Simulation summary

PBEsol run on LiFeAs in P4/nmm, Ga_{Li}, 25% Ga finished: lattice parameter a = 3.822 Å, lattice parameter c = 5.752 Å, doped-site bond distance d_avg, averaged over the 9 nearest neighbours = 2.658 Å, relative change in mean atomic volume = -0.523 %
PBEsol run on In2GaSbAs2 in P3m1, Ge_{As} (next to 3 Ga and 1 In), 1 in 8 finished: electronic density of states near the Fermi level (within about 0.4 eV) = 0.131 states/eV per atom
PBE run on WMoB4 in P-6m2, vanadium atom occupying a W lattice site, 25% V finished: electronic density of states near the Fermi level (within about 0.4 eV) = 0.311 states/eV per atom
r2SCAN run on Sr3ZrNb2O9 in P-3m1 finished: mean atomic volume = 14 Å³/atom
LDA run on ScAlN2 in Pmmn, (010) surface, 4.4 Å film finished: CBM depth below vacuum = 2.8 eV
BLYP run on Mg3S2Se in P3m1, Ag_{Mg} (next to 3 S and 1 Se), 1 in 12 (remark: doubtful: the moment doesn't fit the electron count, so bands are partly filled on this k-mesh) finished: total magnetic moment per cell = 0.732 Bohr magnetons, highest spin magnetic moment among all atomic sites = 0.162 Bohr magnetons
r2SCAN run on In2Ga4P2Sb3As in P1 finished: mean atomic volume = 27 Å³/atom
LDA run on NbP in I41md, Zr substituting for Nb, 1 in 18 finished: calculated ε(lowest unoccupied) − ε(highest occupied) = 0.000 eV
HSE06@PBE run on W3Te5S in Cm finished: calculated E_gap = 1.2 eV
r2SCAN run on Li2AuCd in Fm-3m, Ga_{Cd}, 1 in 8 finished: lattice parameter a = 6.294 Å, doped-site bond distance d_avg, averaged over the 8 nearest neighbours = 2.664 Å, relative change in mean atomic volume = -0.790 %
revPBE run on B1 YSb (001) surface, 9.2 Å film finished: workfunction = 3.6 eV
r2SCAN run on spinel FeCr2S4 in Fd-3m finished: lattice parameter a = 9.957 Å; vs measured: a = 9.966 Å (daubreeite, spinel type, 298 K, X-ray diffraction)
PBE run on Ga3As2Bi in Cm, Ge substituting for As (site 1 of 4), 12.5% Ge finished: lattice parameter a = 22.09 Å, lattice parameter b = 4.156 Å, lattice parameter c = 7.414 Å, doped-site bond distance d_avg, averaged over the 4 nearest neighbours = 2.470 Å, relative change in mean atomic volume = -0.048 %
PBEsol run on CoCu2 (110) surface in C2/m, 4.7 Å film finished: electronic density of states near the Fermi level (within about 0.2 eV) = 0.970 states/eV per atom, spin polarisation of the electronic states near the Fermi level = -61.67 %, highest spin magnetic moment among all atomic sites = 1.856 Bohr magnetons
PBE run on Li4SSe (11-20) surface in R-3m, 8.3 Å film finished: ionization energy = 5.3 eV
HSE06@PBE run on Ca4PAsI2 (010) surface in C2/m, 6.5 Å film finished: calculated E_gap = 1.4 eV
PBE run on MgCdZn3O5 in R3m, P_{O} (next to 1 Cd and 3 Zn), 5% P finished: lattice parameter a = 3.343 Å, lattice parameter c = 41.88 Å, doped-site bond distance d_avg, averaged over the 4 nearest neighbours = 2.330 Å, relative change in mean atomic volume = 2.438 %
rigid-ion Morse (force field) run on monoclinic ZrO2 finished: mean atomic volume = 12 Å³/atom; vs measured: volume 11.70 Å³/atom (diffraction)
LDA run on γ-TiAl in P4/mmm, (110) surface, 14.0 Å film finished: electronic density of states near the Fermi level (within about 0.2 eV) = 1.001 states/eV per atom
PBE run on Cu2Al3 (10-11) surface in R-3m, 4.9 Å film (remark: doubtful) finished: electronic density of states near the Fermi level (within about 0.2 eV) = 0.286 states/eV per atom
r2SCAN run on MnCoB4 in Pmm2, Al_{Co}, 1 in 4 finished: electronic density of states near the Fermi level (within about 0.4 eV) = 0.322 states/eV per atom
PBEsol+D3 run on 3C-SiC in F-43m, (110) surface, 6.2 Å film, hydrogen-capped finished: ionization energy = 5.2 eV
r2SCAN run on GaAl5As6 in Pmm2 finished: lattice parameter a = 4.014 Å, lattice parameter b = 12.05 Å, lattice parameter c = 5.672 Å
B3LYP run on zinc-blende CdSe in F-43m finished: calculated largest gap near E_F = 2.086 eV, calculated ε(lowest unoccupied) − ε(highest occupied) = 2.086 eV; vs measured: band gap 1.7 eV (sphalerite, 300 K, direct)
PBE run on In2GaPAs2 (11-20) surface in P3m1, 6.3 Å film finished: CBM depth below vacuum = 4.5 eV
PBEsol run on GaAlN2 (11-20) surface in P3m1, 7.9 Å film finished: surface energy γ = 2.1 J/m^2
rev-vdW-DF2 run on Ru4GeSi3 in R3, neutral Ru_{Ge}, 32-atom cell finished: calculated ε(lowest unoccupied) − ε(highest occupied) = 0.000 eV
PBEsol run on In3Ga2Al3PN7 in Cm finished: calculated density = 5.353 g/cm3, avg. NN distance r_NN = 1.977 Å, lattice parameter a = 22.20 Å, lattice parameter b = 3.347 Å, lattice parameter c = 5.803 Å, angle between the a and c axes of the conventional cell = 93.31 °
PBE run on MgZn2O3 in Cmc21, neutral Zn-on-Mg antisite, 24-atom cell, from the pure elements finished: energy of formation = 2.4 eV
SevenNet-l3i5 (machine-learned potential) run on NbWTi2O8 in Immm finished: modulus of rigidity (Hill average) = 71.65 GPa, VRH-averaged elastic modulus E = 191.7 GPa, Poisson's ratio from the Hill-averaged bulk and shear moduli = 0.338, longitudinal wave velocity of the polycrystalline aggregate = 7.003 km/s, v_t (polycrystal) = 3.465 km/s, Θ_D (elastic) = 511.5 K
PBEsol run on L12 MnNi3 (111) surface in Pm-3m, 6.1 Å film finished: avg. NN distance r_NN = 2.455 Å, film thickness (nucleus to nucleus) = 4.138 Å, minimum nearest-neighbour distance = 2.449 Å
PBEsol run on Ag3Li3Ga2 in P-6m2, In_{Ag}, 1 in 9 finished: ΔE_sub = -0.1 eV